Computed values

Compound & Space group & System & measured & Method & Remark & Result \\
\hline
r-boron nitride & - & +1% [11-20] uniaxial strain & - & LDA & - & strain energy E$_s$ 2.313 meV per atom; applied uniaxial stress (σ > 0 for tension) 8.665 GPa \\
tetragonal GaAl$_2$P$_2$As & #119 & +4.5% (001) biaxial strain & - & PBEsol & - & strain energy E$_s$ 29.99 meV per atom; average in-plane normal stress (+ tensile, − compressive) 4.826 GPa \\
orthorhombic Ba$_4$SbBr$_5$ & #71 & - & - & vdW-DF-cx & - & calculated electronic band gap 1.60 eV \\
tetragonal Y$_3$Sc$_2$InN$_6$ & #123 & - & - & PET-MAD-S 1.6 (machine-learned potential) & - & average volume per atom 13.4 A^3/atom \\
Pb3O4 & Pbam & +1.5% biaxial strain in the (100) plane & unstrained Pb3O4 (P42/mbc): volume 18.20 Å³/atom (293 K, diffraction) & r2SCAN & - & average volume per atom 17.4 A^3/atom \\
TiGe & P63/mmc & - & - & PBEsol & - & ΔH$_f$ -0.56 eV atom⁻¹ \\
GaAl3As2BiSb & Cm & - & - & r2SCAN & - & lowest zone-center optical phonon frequency (negative if imaginary) 45.83 1/cm \\
tetragonal WTi$_3$C$_4$ & #139 & - & - & r2SCAN & - & resistivity ρ at 300 K 28.9 uOhm cm \\
Ca3MgN & Pm-3m & - & - & WC & - & near-Fermi-level density of states (DOS, window half-width ≈ 0.2 eV) 0.707 states/eV per atom \\
trigonal Zr$_2$VS$_2$Se$_4$ & #156 & - & - & r2SCAN & - & magnetic moment 0.12 μB/atom \\
rhombohedral PSeCl & #160 & - & - & PET-OMAD-S+D3(BJ) (machine-learned potential) & - & G$_H$ 18.75 GPa; Young's modulus E in the Hill approximation 47.65 GPa; C11 84.49 GPa; C12 32.51 GPa; C13 15.08 GPa; C33 42.40 GPa \\
tetragonal Ga$_4$PAs$_2$Sb & #111 & - & - & r2SCAN & - & calculated electronic band gap 0.53 eV \\
orthorhombic Ag$_2$Au & #63 & - & - & r2SCAN-L & - & average volume per atom 17.9 A^3/atom \\
TlSbF6 & R-3m & +3% shear strain between [1-100] and [11-20] & - & r2SCAN & - & calculated minimum direct band gap 5.136 eV \\
orthorhombic Ba$_4$SeTe$_3$ & #65 & - & - & N12 & doubtful & CBM effective mass 0.39 m0 \\
tetragonal Ga$_5$PAs$_4$ & #119 & - & - & AM05 & - & ΔH$_f$ -0.34 eV atom⁻¹ \\
Ge4AsP3 & I4mm & at 6 GPa & - & vdW-DF3-opt1 & - & near-Fermi-level density of states (DOS, window half-width ≈ 0.2 eV) 0.216 states/eV per atom \\
rhombohedral ZnZr$_2$N & #160 & - & - & PBEsol & - & ΔH$_f$ -1.04 eV atom⁻¹ \\
trigonal LaAl$_2$LuO$_6$ & #156 & - & - & PBEsol & without LO-TO splitting & top zone-centre optical mode 821 1/cm \\
Ca2LaTaO6 & R-3 & - & - & SevenNet-l3i5+D3(BJ) (machine-learned potential) & without LO-TO splitting & top zone-centre optical mode 743 1/cm \\
rhombohedral KNaPb$_2$Br$_6$ & #146 & - & - & PET-OMat-S+D3(BJ) (machine-learned potential) & - & ΔH$_f$ -1.46 eV atom⁻¹ \\
cubic MoSnO$_4$ & #198 & - & - & HSE06 & - & CBM effective mass 5.38 m0 \\
orthorhombic Mn$_2$SnSe$_4$ & #65 & - & - & HSE06 & - & magnetic moment 0.00 μB/atom \\
monoclinic Sn$_2$Pb$_2$S$_2$TeSe & #6 & - & - & LDA & - & average volume per atom 26.7 A^3/atom \\